First-principles data

Compound	Space group	System	Method	Remark	Result	observed
HfNb5N6	No. 187	-	PET-MAD-S 1.6 (machine-learned potential)	-	compression modulus 248 GPa	-
YInN2	No. 129	-	GGA-PBEsol	-	average volume per atom 13 Å³/atom	-
Ba3SrZr2O8	No. 38	-	rigid-ion Morse (force field)	-	average volume per atom 17 Å³/atom	-
cubic caesium manganese fluoride	No. 221	-	GGA-PBEsol	not the ground state	average volume per atom 16 Å³/atom	-
HfNb2N3	No. 164	-	DFT-LDA	doubtful: it includes the strain energy of another functional's geometry	heat of formation -1.7 eV/atom	-
HgMg3S2Te2	No. 156	-	PET-OMat-S (machine-learned potential)	-	polycrystalline shear modulus in the Voigt-Reuss-Hill approximation 12.92 GPa; VRH Young's modulus 34.98 GPa; elastic stiffness constant C11 57.68 GPa; elastic stiffness constant C12 32.72 GPa; elastic stiffness constant C13 27.63 GPa; elastic stiffness constant C33 67.72 GPa	-
Hf8C5	No. 166	+2% (0001) biaxial strain, out-of-plane dimension fixed	DFT-LDA	-	density of states within about 0.4 eV of the Fermi energy 0.425 states/eV per atom	-
InAlN2	No. 115	-	GGA-PBEsol	-	polycrystalline transverse sound velocity 3.778 km/s; elastic Debye temperature θ_D 537.2 K	-
RuSi2	No. 225	lattice parameters set to CoSi2 values	SevenNet-l3i5 (machine-learned potential)	-	elastic stiffness constant C11 156.4 GPa; elastic stiffness constant C12 218.8 GPa; elastic stiffness constant C44 -80.50 GPa	-
SbAlNAs	No. 156	-	SCAN	-	calculated bandgap energy 0.0 eV	-
Ag2La2Si3O10	I4/mmm	-	GGA-PBEsol	-	lowest ω_opt(Γ) (< 0 if imaginary) 25.88 cm^-1	-
dichlorotrisulfane	No. 14	-	HSE06@PBE	-	calculated bandgap energy 2.7 eV	-
ZrVCSi	No. 160	-	r2SCAN+D3(BJ)	-	density of states within about 0.2 eV of the Fermi energy 0.484 states/eV per atom; ⟨v_F⟩ 3.627 10⁵ m/s; spin polarization P close to the Fermi level -2.25 %; maximum site-projected spin moment 0.628 Bohr magnetons	-
alpha-Sn	Fd-3m	-0.75% biaxial strain in the (001) plane	PET-OMat-S (machine-learned potential)	without LO-TO splitting	highest optical phonon frequency at Γ 180 cm^-1	Sn (alpha-Sn, diamond structure, Fd-3m): highest zone-centre phonon 197 cm⁻¹ (film, Raman spectroscopy)
WMoO6	-	2D sheet	GGA-PBE	doubtful	workfunction 7.9 eV	-
Ga2TeSe	No. 160	-1.2% biaxial strain parallel to (0001)	HSE06@PBE	-	calculated direct gap E_g,dir 1.295 eV	GaTe0.5Se0.5 (alloy, monoclinic, C2/m): band gap 1.8 eV (nanostructure, photoluminescence)
InY2AlN4	No. 115	+1% uniaxial deformation along [100]	SevenNet-l3i5+D3(BJ) (machine-learned potential)	-	strain energy 0.347 meV per atom; applied uniaxial stress (σ > 0 for tension) 0.739 GPa	-
TiGa	P4/nmm	on the lattice of TiAl	r²SCAN	doubtful	lowest ω_opt(Γ) (< 0 if imaginary) -26.92 cm^-1	-
PbGePBr	No. 31	+1% biaxial strain parallel to (010)	rev-vdW-DF2	-	lattice parameter a 3.909 angstrom; b-axis length 11.38 angstrom; lattice parameter c 4.665 angstrom; density 6.255 g cm⁻³; average nearest-neighbour interatomic distance 2.656 angstrom; shortest P–X distance (X in the first shell) 2.392 angstrom	-
ScInN2	No. 33	-	WC	-	calculated bandgap energy 2.2 eV	-
MnPtGe	No. 189	-	GGA-PBE	-	heat of formation -0.3 eV/atom	-
stannous sulfide	No. 194	-	r2SCAN+rVV10	-	heat of formation -0.4 eV/atom	SnS (Pnma): formation enthalpy -101.8 kJ/mol (298 K)
SnZnGe2N4	No. 8	-	r²SCAN	-	lattice parameter a 8.994 angstrom; b-axis length 5.617 angstrom; lattice parameter c 5.132 angstrom; density 5.928 g cm⁻³; average nearest-neighbour interatomic distance 1.900 angstrom; lattice parameter β (conventional cell) 123.6 deg	-
CrFeSTe	No. 156	-	GGA-PBE	doubtful: the run may have ended in a false, metastable or unconverged electronic or spin state	magnetic moment per atom 0.0 μB/atom	-
AlBiFe2O6	R3	-3% uniaxial strain along [0001]	GGA-PBEsol	-	average volume per atom 11 Å³/atom	-
Rb2NaAlF6	No. 225	lattice parameters set to K2NaAlF6 values	r²SCAN	-	average electron effective mass 0.48 m_0	-
Se5Te	No. 5	-	PBE+D3(BJ)	-	heat of formation 0.0 eV/atom	-
FeNiB2	No. 31	+2% biaxial strain parallel to (001)	DFT-LDA	doubtful	density of states within about 0.2 eV of the Fermi energy 0.296 states/eV per atom	-
TaWMo	No. 42	+0.8% biaxial strain parallel to (001)	DFT-LDA	-	d_max from W to its first coordination shell 2.776 angstrom; strain perpendicular to the (001) plane -0.733 %	-
TaSbSe5	No. 107	-	WC	-	density of states within about 0.2 eV of the Fermi energy 0.466 states/eV per atom	-
cubic Ba2BiSbO6	-	+2.4% (001) biaxial strain, out-of-plane dimension fixed	r²SCAN	-	average electron effective mass 0.32 m_0	-
SeMoO6	P4/mmm	-	PET-MAD-S 1.6 (machine-learned potential)	-	polycrystalline shear modulus in the Voigt-Reuss-Hill approximation 129.8 GPa; VRH Young's modulus 308.8 GPa; elastic stiffness constant C11 497.9 GPa; elastic stiffness constant C12 14.90 GPa; elastic stiffness constant C13 -2.02 GPa; elastic stiffness constant C33 476.4 GPa	-